Computed values

When monoclinic ordered In0.625Ga0.375P [C2/m] is calculated with r²SCAN+SOC (remark: doubtful: it includes the strain energy of another functional's geometry), the formation energy is -0.06 eV/atom.

We ran DFT (PBEsol) on TiNiSi2 [P4/mmm] and found that its formation energy is -0.60 eV/atom.

In the lab, HgCl2 (Pnma) shows a formation enthalpy of -53.6 kcal/mol (298 K). We ran r²SCAN+D4 on orthorhombic HgCl2 [Pnma] (remark: doubtful: it includes the strain energy of another functional's geometry) and found that its formation energy is -0.79 eV/atom.

When tetragonal InBi [P4/nmm] ((110)-plane biaxial strain: +2.4%, cell clamped out of plane) is calculated with DFT (r2SCAN) (remark: doubtful: the k-mesh, or the interpolation on it, may be too coarse), the DOS near EF (about ±0.2 eV) is 0.256 states/eV per atom and the average band velocity magnitude at EF is 5.475 10⁵ m/s.

We ran MACE-MPA-0 (machine-learned potential) on orthorhombic ordered Ti0.75Zr0.25C [Cmmm] and found that its formation energy is -0.82 eV/atom.

When TiAg [Pm-3m] (on the lattice of TiCo) is calculated with DFT (PBEsol), the DOS near EF (about ±0.2 eV) is 1.404 states/eV per atom, the average band velocity magnitude at EF is 3.141 10⁵ m/s, the elastic stiffness coefficient c11 is 335.2 GPa, the elastic stiffness coefficient c12 is 418.6 GPa and the elastic stiffness coefficient c44 is 127.5 GPa.

We ran Stillinger-Weber (force field) on orthorhombic Cd2HgZnSe4 [Imm2] and found that its volume per atom is 26.5 Å^3/atom.

When Ti2Nb5 [R-3m] is calculated with RPA@r²SCAN, the formation energy is 0.04 eV/atom.

When rhombohedral InGaSSe [R3m] (+0.8% equibiaxial strain in (0001)) is calculated with HSE06+D3, the calculated E_gap is 1.42 eV.

We ran MACE-MPA-0 (machine-learned potential) on C15 ScAl2 [Fd-3m] and found that its volume per atom is 18.3 Å^3/atom.

We ran DFT (r2SCAN) on CoPt7 [I4/mmm] (+0.8% biaxial strain in the (001) plane) and found that its DOS near EF (about ±0.2 eV) is 1.012 states/eV per atom, its spin polarisation of the electronic states near the Fermi level is -8.40 % and its maximum local spin moment is 2.259 μB.

Experimentally, unstrained C6Cl4O2 (P21/c) has a volume of 17.01 Å³/atom (100 K, diffraction). We ran r²SCAN+D3(BJ) on monoclinic C6Cl4O2 [P21/c] (+1.5% equibiaxial strain in (001)) and found that its volume per atom is 16.8 Å^3/atom.

When BaSb2O6 (P-31m) is measured, the volume is 15.59 Å³/atom (294 K, diffraction). We ran MACE-MPA-0 (machine-learned potential) on trigonal BaSb2O6 [P-31m] and found that its volume per atom is 16.4 Å^3/atom.

We ran r²SCAN+D3(BJ) on C5H8N4O4 [Cc] and found that its d_min(N–first shell) is 1.009 Å and its maximum distance from N to its first-shell neighbors is 1.046 Å.

When Co2Al3 [I4/mmm] (at 3 GPa) is calculated with DFT (LDA), the DOS near EF (about ±0.2 eV) is 0.647 states/eV per atom, the spin polarisation of the electronic states near the Fermi level is -12.05 % and the maximum local spin moment is 0.253 μB.

We ran SCAN+rVV10 on rhombohedral Ta3FeCo7Sn [R3m] (pressurized to 6 GPa) and found that its calculated E_gap is 0.00 eV.